Computed values

vdW-DF-cx predicts that Hg3SiS2F6 (P-3m1) has an energy of formation of -1.81 eV/atom. r2SCAN+rVV10 predicts that MgCaGeO4 (Pnma) has a density of 3.77 g/cm³, an energy above competing phases of 5 meV/atom and a cohesive energy of 5.52 eV/atom. r2SCAN predicts that Be2CuBS4 (Pc) (temperature: 300, carriers: holes, doping: 19) has a mobility of holes at 300 K by AMSET along the second-best axis of 76 cm²/(V s), a share of polar phonons in the pure crystal's scattering of holes at 300 K of 83 %, a rate at which polar phonons scatter holes in the pure crystal at 300 K of 9.3 per ps, a mobility with 10¹⁹ holes per cm³ at 300 K by AMSET of 34 cm²/(V s), a conductivity with 10¹⁹ holes per cm³ at 300 K by AMSET of 54 S/cm and a holes' deformation potential of 1.7 eV. PBE predicts that SnZnMg (F-43m) has an energy of formation of -0.10 eV/atom. r2SCAN+rVV10 gives BaCuSeF (P4/nmm) a volume of 20.1 Å³/atom. r2SCAN+rVV10 predicts that spinel Al2MgSe4 (remark: without LO-TO splitting) has a top optical phonon of 374 cm-1. r2SCAN gives ZnMo2Ti4Ge (P4/mmm) a volume of 15.4 Å³/atom. r2SCAN+rVV10 gives silver dimolybdate (P2_1/c) a density of 5.93 g/cm³, an energy above competing phases of 40 meV/atom and a cohesive energy of 5.06 eV/atom. r2SCAN+rVV10 predicts that ZnYSbTe (P3m1) has a volume of 29.1 Å³/atom. r2SCAN gives sodium iodate (Pnma) an energy of formation of -0.96 eV/atom. In the lab, it shows a formation enthalpy of -481.8 kJ/mol (298.15 K, National Bureau of Standards evaluation of thermochemical measurements). r2SCAN gives PtPd3Rb2O6 (R-3m) a volume of 17.8 Å³/atom. r2SCAN predicts that GaSi2P (Pmn21) has a volume of 20.2 Å³/atom. phonons alone in PBEsol, at 300 K gives RhPdH4 (P4/mmm) a mean free path of electrons at 300 K of 5.9 nm. r2SCAN predicts that Rh6SrAs4 (P-6m2) has a width of the hyperbolic range of photon energy of 0.00 eV, a chroma C* of 3, a lightness L* of 77, a redness a* of -3, a yellowness b* of 0.00 and a least plasma energy over polarisations of 3.00 eV. r2SCAN+rVV10 predicts that Ga2Al2SbAs3 (Fmm2) has a density of 4.66 g/cm³, an energy above competing phases of 42 meV/atom and a cohesive energy of 3.62 eV/atom. r2SCAN+rVV10 predicts that strontium hexaborate (Cm) has a net moment of 0.00 μB/atom.